Computed values

Task: estimate the hybrid DFT (HSE06) result for RbTe2Y (P63/mmc, No. 194).
Answer: calculated least direct gap 2.92 eV

Q: What does DFT (r2SCAN) give for Sr5Nb4O15 (P-3m1)?
A: The calculated band gap is 3.14 eV.
In experiments on Sr5Nb4O15 (P-3c1), the optical gap is 4.04 eV (at an unstated temperature, from the onset of diffuse reflectance, on a powder).

Q: What does DFT (r2SCAN) give for the (011) surface of Na2Zn2Si2O7 (Ama2) (remark: perhaps lowered by a distortion)?
A: The surface energy is 0.87 J/m2.

Q: What does r2SCAN+rVV10 with independent particles and HSE06's gap, where absorption reaches 1 per μm give for ordered MgTe0.75S0.25 (Pmm2, No. 25) (remark: by direct transitions alone, 0.44 eV above the indirect gap)?
A: The photon energy at which absorption reaches 1 per μm is 3.10 eV.